With PBEsol, we obtain for Li2GeN2 in I4/mmm, #139 a D_calc of 2.652 g/cm³, a mean nearest-neighbour distance of 1.839 angstrom, an a-axis lattice constant of 3.722 angstrom, a c of 10.35 angstrom and a mean distance between the germanium site and the 2 closest atoms of 1.686 angstrom. Calculations on scheelite-type ScVO4 in I41/a with PET-OMAD-S (machine-learned potential) (remark: without LO-TO splitting) yield a highest phonon wavenumber at q = 0 (without LO–TO splitting) of 811 cm-1. Measurements on it find a highest zone-centre phonon of 826.1 cm⁻¹ (powder, Raman). Calculations on BaLaAgS3 in Cmcm, #63 (+3% uniaxial deformation along [001]) with DD-RSH-CAM yield a calculated lowest direct bandgap of 3.473 eV. Calculations on LaNiAl3 in I4mm, #107 with PET-OMat-S (machine-learned potential) yield a C44 of 50.39 GPa, a ν_H of 0.272, a longitudinal sound speed in the polycrystalline material of 5.419 km s⁻¹, a v_t (polycrystal) of 3.031 km s⁻¹ and a Debye temperature Θ_D from the average sound velocity of 374.4 K. With r²SCAN, we obtain for double perovskite NaLa2TaO6 (shear strain of +2.25% between the [010] and [100] directions) an E_strain of 1.235 meV atom⁻¹ and a τ of 1.268 GPa. With PBEsol, we obtain for In4BN2Sb3 in R3m (remark: doubtful) an electronic density of states near the Fermi level (within about 0.2 eV) of 0.350 states/eV per atom. Calculations on SrMgZn2Si2 in P-3m1, #164 with r²SCAN (remark: doubtful) yield a phonon contribution to the basal-plane electrical resistivity at 300 K of 61.69 μΩ cm, a phonon resistivity ρ_ph parallel to c at T = 300 K of 131.0 μΩ cm, an electron-phonon coupling strength λ of 0.299 and an electronic MFP λ_e (T = 300 K) of 12.61 nm. With vdW-DF3-opt2, we obtain for YTaGe in P4/nmm, #129 a formation energy per atom of -0.63 eV/atom. With PBEsol, we obtain for Cs3FI2 in P-3m1, #164 a static dielectric constant κ of 9.5. Calculations on TaNb2S2Se4 in P3m1, #156 with rVV10 yield a C33 of 52.05 GPa, a C44 of 14.20 GPa and a ν_H of 0.241. With r²SCAN, we obtain for TaW4 in R-3m, #166 (biaxially strained by +1% in the (11-20) plane) an atomic volume of 16.4 Å³/atom. With G0W0+BSE, we obtain for yavapaiite-type BaHfP2O8 a lowest direct exciton binding energy of 1.557 eV, an E_X (lowest bright state) of 6.824 eV and a real part of the complex refractive index at 589 nm with excitonic effects of 1.680. Calculations on Be3ZnCd2S4Se2 in P1, #1 with r²SCAN yield a mean bond length at the Zn site for 4-fold coordination of 2.350 angstrom. With r²SCAN, we obtain for SrZrF6 in Fm-3m (remark: doubtful) a CBM effective mass of 3.52 mₑ. Calculations on CsMgAs in P4/nmm, #129 with PET-OMAD-S (machine-learned potential) yield a polycrystalline shear modulus in the Voigt-Reuss-Hill approximation of 15.49 GPa, an isotropic Young's modulus in the Voigt–Reuss–Hill (VRH) scheme of 37.61 GPa, a C11 of 54.64 GPa, a C12 of 9.26 GPa, a C13 of 13.28 GPa and a C33 of 26.00 GPa. Calculations on Ga3AlN2Sb2 in P3m1 with LDA yield a formation energy per atom of -0.43 eV/atom.